Simulation summary

Within PW91, zinc-blende gallium(III) phosphide is found to have a low-frequency dielectric constant of 12.9. Measurements on GaP (F-43m) find a static permittivity of 11.15 (zincblende, 300 K).
Ga₂AlSbN₂As₂ in P3m1, trigonal was studied in WC, where its density of states within about 0.2 eV of the Fermi energy equals 0.197 states/eV per atom.
Within MACE-MPA-0 (machine-learned potential), NaLiBi2O6 in R3 (on the lattice of NaLiNb2O6) (remark: without LO-TO splitting) is found to have an ω_max(Γ) of 678 cm-1.
Within SevenNet-l3i5 (machine-learned potential), barium manganate(V) (Ba₃Mn₂O₈) in R-3m, rhombohedral (uniaxially strained by +1% along [0001]) is found to have an energy relative to the unstrained structure of 0.428 meV atom⁻¹ and a uniaxial normal stress (compression negative) of 0.867 GPa.
AuCuSn₂ intermetallic in C2/m, monoclinic (uniaxially strained by -1% along [001]) was studied in DFT-PBE, where its density of states within about 0.4 eV of the Fermi energy equals 0.370 states/eV per atom and its uniaxial normal stress (compression negative) equals -1.227 GPa.
A freestanding sheet of Pt₃SeS₅ (under an in-plane biaxial strain of +2.25%) was studied in DFT-PBEsol, where its energy relative to the unstrained structure equals 11.63 meV atom⁻¹ and its mean in-plane 2D stress (positive = tensile) equals 2.324 N/m.
B2 LuAu ((111) in-plane biaxial strain of -3%) was studied in PET-OMat-S (machine-learned potential), where its mean atomic volume equals 21.3 Å³ per atom. In the lab, unstrained LuAu (Pm-3m) shows a volume of 21.35 Å³/atom (diffraction).
Within PBE+D3(BJ), ordered W₀.₇₅Mo₀.₂₅Te₀.₂₅Se₁.₇₅ in Pm, monoclinic is found to have a cell parameter a of 5.980 Å, a unit-cell parameter b of 3.298 Å, a c lattice constant of 12.77 Å, a ρ of 8.761 g/cc, an average nearest-neighbour interatomic distance of 2.558 Å and a cell angle beta (conventional cell) of 92.19 °.